{"compound": "BS3Y", "space_group": "Pna2_1", "method": "r2SCAN", "average volume per atom [Å³/atom]": 19.3}
{"compound": "NbO4Sc", "space_group": "P-42_1m", "method": "r2SCAN", "average volume per atom [Å³/atom]": 11.9}
{"compound": "SSm2Te2", "space_group": "Ibam", "method": "PBE", "average volume per atom [Å³/atom]": 31.2}
{"compound": "IrNa2O3", "space_group": "C2/m", "method": "r2SCAN", "average volume per atom [Å³/atom]": 11.3}
{"compound": "BeClH", "space_group": "P2_1/c", "method": "r²SCAN+rVV10", "average volume per atom [Å³/atom]": 14.3}
{"compound": "CMn3Rh", "space_group": "P-4m2", "method": "PBE", "average volume per atom [Å³/atom]": 11.5}
{"compound": "In4La3Pt4", "space_group": "Immm", "method": "PBE", "average volume per atom [Å³/atom]": 23.8}
{"compound": "K2NiS2", "space_group": "I4/mmm", "method": "r²SCAN+rVV10", "average volume per atom [Å³/atom]": 30.1}
{"compound": "Fe2HfLuO6", "space_group": "P1", "method": "r²SCAN+U", "average volume per atom [Å³/atom]": 11.8}
{"compound": "Cs2MgSi4", "space_group": "I222", "method": "r2SCAN", "average volume per atom [Å³/atom]": 42.0}
{"compound": "F4MgO4P2", "space_group": "C2", "system": "no spin", "method": "r²SCAN+U", "average volume per atom [Å³/atom]": 14.8}
{"compound": "C2Re2Ta", "space_group": "Cmcm", "method": "r2SCAN", "average volume per atom [Å³/atom]": 11.4}
{"compound": "MnN2Zr4", "space_group": "I4/mmm", "method": "r2SCAN", "average volume per atom [Å³/atom]": 15.8}
{"compound": "Ba3Ho2O6", "space_group": "R-3c", "method": "HSE06", "average volume per atom [Å³/atom]": 17.7}
{"compound": "MnPoO3", "space_group": "Pnma", "method": "r²SCAN+U", "average volume per atom [Å³/atom]": 13.1}
{"compound": "Co2P", "space_group": "P4/nmm", "measured": "Co2P (Pnma): volume = 10.92 Å³/atom (diffraction)", "method": "r²SCAN+rVV10", "average volume per atom [Å³/atom]": 10.7}
{"compound": "IrNiO6Sr2", "space_group": "P4/m", "method": "r2SCAN", "average volume per atom [Å³/atom]": 11.9}
{"compound": "B11CRb2", "space_group": "P4mm", "method": "r2SCAN", "average volume per atom [Å³/atom]": 10.7}
{"compound": "Eu2Zn2P3", "space_group": "C2/m", "measured": "volume = 21.38 Å³/atom (200 K, diffraction)", "method": "PBE", "average volume per atom [Å³/atom]": 20.8}
{"compound": "HgK2O2", "space_group": "I4/mmm", "measured": "volume = 21.42 Å³/atom (diffraction)", "method": "r²SCAN+rVV10", "average volume per atom [Å³/atom]": 20.7}
{"compound": "EuO4S", "space_group": "I-4", "method": "r²SCAN+rVV10", "average volume per atom [Å³/atom]": 12.3}
{"compound": "Co7Ge6Sc4", "space_group": "Im-3m", "method": "r2SCAN", "average volume per atom [Å³/atom]": 14.0}
{"compound": "B2BeC2", "space_group": "Imm2", "method": "r2SCAN", "average volume per atom [Å³/atom]": 7.8}
{"compound": "Li11Mn2O20Rh7", "space_group": "P-1", "method": "r²SCAN+U", "average volume per atom [Å³/atom]": 9.1}
{"compound": "La(CN2)Cl", "space_group": "P21/m", "measured": "volume = 15.92 Å³/atom (diffraction)", "method": "PBE", "average volume per atom [Å³/atom]": 16.3}
{"compound": "Na3AlF6", "space_group": "P21/c", "measured": "volume = 11.74 Å³/atom (diffraction)", "method": "r2SCAN", "average volume per atom [Å³/atom]": 11.5}
{"compound": "LiYSe2", "space_group": "I41/amd", "method": "r²SCAN+D4", "average volume per atom [Å³/atom]": 23.1}
{"compound": "BeFe2O12Te4", "space_group": "Cc", "method": "r²SCAN+U", "average volume per atom [Å³/atom]": 15.3}
{"compound": "CoF3", "space_group": "Pbam", "measured": "CoF3 (R-3c): volume = 12.09 Å³/atom (diffraction)", "method": "r²SCAN+U", "average volume per atom [Å³/atom]": 13.3}
{"compound": "La2NbO6Tl", "space_group": "C2/m", "method": "HSE06", "average volume per atom [Å³/atom]": 16.1}
{"compound": "As2Be3", "space_group": "I-42d", "method": "r²SCANh", "average volume per atom [Å³/atom]": 14.7}
{"compound": "MnSnTi", "space_group": "Cmmm", "method": "r2SCAN", "average volume per atom [Å³/atom]": 17.8}